Calculated properties

TiAgAl (Immm); PBEsol; volume 16.1 Å³ per atom
tetragonal MgAg2SnSe4 (I-4); r2SCAN; volume 27.4 Å³ per atom
monoclinic Ta2Se3 (P21/m), biaxial ε∥ = -2%, (010) plane; r2SCAN; volume 19.8 Å³ per atom
monoclinic AcAlTe2 (P21/m); LDA; volume 29.6 Å³ per atom
orthorhombic CsAgO2 (Pmmm); LDA; volume 18.0 Å³ per atom
tetragonal AgAl3As2Te2 (P-4m2); PET-OMAD-S (machine-learned potential); volume 26.3 Å³ per atom
rhombohedral Li2TiTeO6 (R3); SCAN+rVV10; volume 10.5 Å³ per atom
orthorhombic Ga3Al2AsSb4 (Imm2); PBEsol; volume 27.5 Å³ per atom
trigonal Rb2LiIrBr6 (P-3m1), biaxial ε∥ = +1.2%, (11-20) plane; PET-OMat-S (machine-learned potential); volume 33.3 Å³ per atom
In4AsPBi2 (I-4), +0.75% biaxial strain in the (001) plane; PET-MAD-S 1.6 (machine-learned potential); volume 32.3 Å³ per atom
cubic TiPdNiGa (F-43m); AM05; volume 13.5 Å³ per atom
tetragonal Pt5Ni (P4/mmm); PBEsol; volume 14.3 Å³ per atom
antiperovskite Mg3NAs (Pm-3m); HSE06; volume 14.8 Å³ per atom
cubic Ni2In (Fd-3m); r2SCAN; volume 13.6 Å³ per atom; vs lab value: Ni2In (P63/mmc): volume = 13.56 Å³/atom (diffraction)
rhombohedral LuSc2N (R-3m); rev-vdW-DF2; volume 18.6 Å³ per atom
orthorhombic SiSO (I212121); WC; volume 18.0 Å³ per atom
Ba2Te2Se3S (Fmm2); r2SCAN; volume 31.1 Å³ per atom
tetragonal RbK3O2 (P-4m2); PBEsol; volume 22.3 Å³ per atom
zinc-blende ZnO; Tersoff (force field); volume 11.8 Å³ per atom; vs lab value: ZnO (P63mc): volume = 11.90 Å³/atom (293 K, diffraction)
orthorhombic Ba2AuCuAs2 (Amm2); HSE06; volume 26.5 Å³ per atom
monoclinic Ag2ZnGeS4 (Pc); HSE06; volume 21.9 Å³ per atom
orthorhombic LaAuSe2 (Pnnm), biaxial ε∥ = -3%, (010) plane; r2SCAN; volume 28.1 Å³ per atom
orthorhombic TiHfSi2 (Pmc21); r2SCAN; volume 15.9 Å³ per atom
monoclinic MoW3O12 (Pm); PBEsol; volume 13.9 Å³ per atom
tetragonal PtTiCuAl (P42/mmc); PBEsol; volume 13.9 Å³ per atom
tetragonal CaHg2Zn2Se5 (I-4m2); r2SCAN; volume 27.6 Å³ per atom
NaCdPO4 (I-4), +3% biaxial strain in the (100) plane; LDA; volume 15.0 Å³ per atom; vs lab value: unstrained NaCdPO4 (Pna21): volume = 12.71 Å³/atom (diffraction)
Ba2SiO4 (Fddd); rigid-ion Morse (force field); volume 17.8 Å³ per atom; vs lab value: Ba2SiO4 (Pnma): volume = 15.84 Å³/atom (diffraction)
tetragonal MgNiO2 (I41/amd); r2SCAN (remark: not the ground state); volume 9.2 Å³ per atom
orthorhombic RbKS (Pnma); mBEEF; volume 33.4 Å³ per atom
orthorhombic TaNbNi6 (Cmmm); PBEsol; volume 11.9 Å³ per atom
hexagonal LiBaAs (P63/mmc); WC; volume 26.7 Å³ per atom